crystal  symmetry  case  experimental value  theory  remark  result
InSn5Sb6  P3m1  -  -  r2SCAN+rVV10, from the optical spectrum  -  Drude plasma energy ħω_p 3.93 eV
Ga2Nb4O13  C2/m  (010) surface  -  r²SCAN  -  surface energy γ 0.95 J/m2
ZrTa₂  P3̄m1, no. 164  spin-orbit: if heavy  -  Eliashberg theory (on r2SCAN's linear response, with PBEsol's spin-orbit correction)  -  r2SCAN superconducting transition temperature from isotropic Eliashberg theory including any spin-orbit correction 14.0 K; anisotropic Migdal–Eliashberg critical temperature T_c (r²SCAN, SOC-corrected where applicable) 14.3 K; dimensionless e-ph coupling constant 1.66; ω_log 9.6 meV; electronic heat capacity coefficient calculated with r2SCAN, after any correction for spin-orbit interaction 26.37 mJ/(mol K²); r2SCAN London penetration depth λ_L in the clean limit, including any SOC correction 67 nm
zinc-blende GaP  -  -  refractive index 2.964 (at 10000 nm)  r2SCANh, of the electrons alone, at long wavelengths  -  n_max − n_min 0.000; real part of the refractive index 2.981
Pb₃Ga₄Al₆GeO₂₀  C2/m, no. 12  -  -  r²SCAN  -  volumetric mass density 5.77 g/cc; signed distance to the hull of all other phases (positive above) -2 meV/atom; cohesive energy 5.47 eV atom⁻¹
Hf₂Se  P3̄m1, no. 164  -  -  rev-vdW-DF2  -  volume per atom 20.8 Å^3/atom
Pd₂Ga₂Al  P3̄m1, no. 164  -  -  r²SCAN  -  E_form -0.64 eV atom⁻¹
ε-Ni₃N  -  -  -  isotropic Eliashberg theory in r2SCAN  -  r2SCAN superconducting transition temperature from isotropic Eliashberg theory including any spin-orbit correction 0.0 K
beta-B₂O₃  Cmc2₁, no. 36  temperature: 300  B2O3 (amorphous): thermal conductivity 0.52 W/(m K) (298 K, hot-wire)  Boltzmann equation in r2SCAN  -  r²SCAN-calculated mean κ_ph at 300 K 109.8 W/(m K); smallest principal value of the lattice thermal conductivity tensor at 300 K from the Boltzmann transport equation with r²SCAN 98.46 W/(m K); r2SCAN Boltzmann-transport lattice thermal conductivity anisotropy (highest/lowest direction) at 300 K 1.19; r2SCAN BTE mode-averaged phonon linewidth normalized by frequency at 300 K 0.35 %; off-diagonal share of the lattice thermal conductivity at 300 K from r2SCAN Boltzmann transport 0.27 %
Mg4FeO5  I4/m  -  -  PBEsol+U  without LO-TO splitting  highest phonon wavenumber at q = 0 (without LO–TO splitting) 517 cm-1
La₄GeI₅  C2/m, no. 12  -  -  r2SCAN+rVV10  -  shear elastic modulus 14 GPa; elastic modulus 37 GPa
ordered Ga₀.₂₅Al₁.₇₅Te₃  Pm, no. 6  -  -  r2SCAN+rVV10  -  volumetric mass density 4.67 g/cc; signed distance to the hull of all other phases (positive above) 9 meV/atom; cohesive energy 3.46 eV atom⁻¹